Computed values

Calculations on MnSiN2 [Cm] (uniaxial [001] strain of -4.5%, laterally clamped) with DFT (PBE) yield a maximum spin magnetic moment on a single atom of 2.127 μB.
With PET-OMat-S (machine-learned potential), we obtain for Co2NiGaN [P4/mmm] a lowest zone-center optical phonon frequency (negative if imaginary) of 84.72 cm⁻¹.
With PBE0@PBE, we obtain for PtRb2Cl4 [P4/mmm] a calculated minimum vertical band gap of 4.266 eV.
In experiments on TiO2 (anatase, I41/amd) at ambient pressure, the smallest direct gap is 3.5 eV. With PBE0, we obtain for TiO2 [P41212] (at 4.5 GPa) a calculated minimum vertical band gap of 5.872 eV.
With DFT (PBE), we obtain for NbMoN2 [P63/mmc] (+0.8% uniaxial strain along [0001]) an average lateral strain of -0.179 %.
In the lab, unstrained ZnSe0.5Te0.5 (alloy, F-43m) shows a band gap of 2.3 eV. Calculations on Zn2SeTe [R3m] (+1.5% biaxial strain parallel to (0001)) with GW (G0W0@PBE) yield a calculated minimum vertical band gap of 1.424 eV.
With vdW-DF2, we obtain for AuNi4Co2Fe [Pmm2] (using the FeCo2Ni4Cu cell parameters) a DOS within ~0.2 eV of EF of 0.886 states/eV per atom, a DOS spin polarization near EF of -67.50 % and a maximum spin magnetic moment on a single atom of 2.551 μB.
With MACE-MPA-0 (machine-learned potential), we obtain for RuIrO4 [P21/c] a K0 of 270 GPa.
Calculations on Zr2SeTe3 [P3m1] with optB88-vdW (remark: doubtful) yield a DOS within ~0.2 eV of EF of 0.238 states/eV per atom.
Calculations on Ti2InS4I [P4/mmm] with DFT (PBE) yield a K0 of 53 GPa.
Calculations on Mo4SeTe7 [Pm] with rev-vdW-DF2 yield a unit-cell parameter a of 6.068 Å, a b-axis length of 3.505 Å, a c of 13.98 Å, a theoretical density of 7.573 g/cm³, a ⟨dNN⟩ of 2.684 Å and a conventional unit cell angle β of 90.03 degrees.
With PET-OMat-S (machine-learned potential), we obtain for HfSiC2 [Pm] a modulus of rigidity (Hill average) of 47.01 GPa, a Young's modulus E in the Hill approximation of 127.6 GPa, a Poisson's ratio νH in the Hill approximation of 0.357, a polycrystalline longitudinal elastic wave velocity vl of 5.261 km/s, a transverse acoustic velocity vT in polycrystalline form of 2.479 km/s and a Debye temperature from elastic constants of 357.8 K.
Calculations on a sheet of TaSe2 (-2% uniaxial strain in its plane, at right angles to a shortest lattice vector) with WC yield a DOS within ~0.2 eV of EF of 0.793 states/eV per atom, a strain energy Es of 3.867 meV per atom and a uniaxial stress (tension positive) of -1.810 N/m.
With r2SCAN meta-GGA, we obtain for ZrNbPb2O6 [P4/mmm] (under biaxial strain of +2% in the (001) plane, other dimensions fixed) a DOS within ~0.2 eV of EF of 0.374 states/eV per atom, a strain energy Es of 13.64 meV per atom and a half-trace of the in-plane stress tensor (compression negative) of 7.394 GPa.
Calculations on Mg2ZnO3 [P-3m1] (-1% biaxial strain in the (0001) plane) with DFT (PBEsol) (remark: doubtful) yield a directional harmonic mean hole mass ⟨1/mh*⟩⁻¹ of 2.199 m₀.
With RPBE, we obtain for CuGaAl [R-3m] a DOS within ~0.2 eV of EF of 0.287 states/eV per atom.
With PET-MAD-S 1.6 (machine-learned potential), we obtain for Ta5ZrCN5 [P3m1] a C44 of 170.8 GPa, a Poisson's ratio νH in the Hill approximation of 0.219, a polycrystalline longitudinal elastic wave velocity vl of 6.026 km/s, a transverse acoustic velocity vT in polycrystalline form of 3.616 km/s and a Debye temperature from elastic constants of 536.6 K.
Calculations on MoTiH [Cm] (under uniaxial strain of -3% in the [001] direction) with DFT (PBEsol) yield a first-shell Ti bond distance (max.) of 1.862 Å and an average lateral strain of 1.550 %.
Experimentally, HAlO2 (Pmn21) has a volume of 7.05 Å³/atom (diffraction). Calculations on δ-HAlO2 [Pmn21] with DFT (PBE) yield a cell volume per atom of 7.3 Å^3/atom.
Calculations on Al3Ni2Pt [Fmm2] (uniaxial [100] strain of +2.4%, laterally clamped) with CHGNet 0.3.0 (machine-learned potential) yield a strain energy Es of 4.964 meV per atom and a σ_uniaxial (tensile > 0) of 4.515 GPa.
Calculations on C9Si7 [Pm] with WC yield a calculated E_gap of 0.00 eV.
Calculations on InVCSn [P3m1] with PET-OMat-S (machine-learned potential) yield a K0 of 60 GPa.
Calculations on anti-NiAs-type NbN with PW91 yield a DOS within ~0.2 eV of EF of 0.206 states/eV per atom and a mean Fermi velocity ⟨vF⟩ of 4.474 10⁵ m/s.
Calculations on CdSe [P63mc] with DFT (PBE) yield a cell volume per atom of 29.8 Å^3/atom.
Calculations on NaMgAs [P4/nmm] with r2SCAN meta-GGA yield a modulus of rigidity (Hill average) of 22.71 GPa, a Young's modulus E in the Hill approximation of 56.44 GPa, a C11 of 84.46 GPa, a C12 of 4.86 GPa and a C13 of 20.35 GPa.
Calculations on SnPbO2 [Cmc21] with rVV10 yield a directional harmonic mean hole mass ⟨1/mh*⟩⁻¹ of 1.582 m₀.
With DFT (PBEsol), we obtain for MgFeF4 [Cmmm] a ΔHf of -2.65 eV atom⁻¹.
Calculations on MgCe [Pm-3m] (under uniaxial strain of +1.6% in the [001] direction) with PET-OMat-S (machine-learned potential) (remark: without LO-TO splitting) yield a top zone-centre optical mode of 216 cm⁻¹.
With PET-OMat-S (machine-learned potential), we obtain for SnSi5C4Ge2 [P3m1] (-1.5% uniaxial strain along [1-100], other dimensions held) a strain energy Es of 1.980 meV per atom and a σ_uniaxial (tensile > 0) of -2.732 GPa.
With DFT (PBE), we obtain for Li2ZrWO6 [R3] (-1.5% biaxial strain in the (0001) plane) a cell volume per atom of 10.8 Å^3/atom.
Calculations on Al2GaPAs2 [I-4m2] with PBE+D3 (remark: without LO-TO splitting) yield a top zone-centre optical mode of 416 cm⁻¹.
With r2SCAN meta-GGA, we obtain for Ti3ZrSr4O12 [Pmmm] (under biaxial strain of +1% in the (010) plane, other dimensions fixed) a ⟨dNN⟩ of 2.125 Å, a shortest Zr–neighbor distance in the first coordination shell of 2.017 Å and a first-shell Zr bond distance (max.) of 2.085 Å.